Simulation summary

## CuMnO₂ in C2/m
r²SCAN results
mean atomic volume: 11 A^3/atom
experiment: volume = 11.38 Å³/atom (diffraction)

## KCrO₂Cl₂ in P1̄
r²SCAN results
mean atomic volume: 24 A^3/atom

## silver(I) cyanate in P2₁/m
r²SCAN+rVV10 results
mean atomic volume: 14 A^3/atom
experiment: volume = 14.89 Å³/atom (diffraction)

## Cr₃GeC in Cmcm
r²SCAN results
mean atomic volume: 12 A^3/atom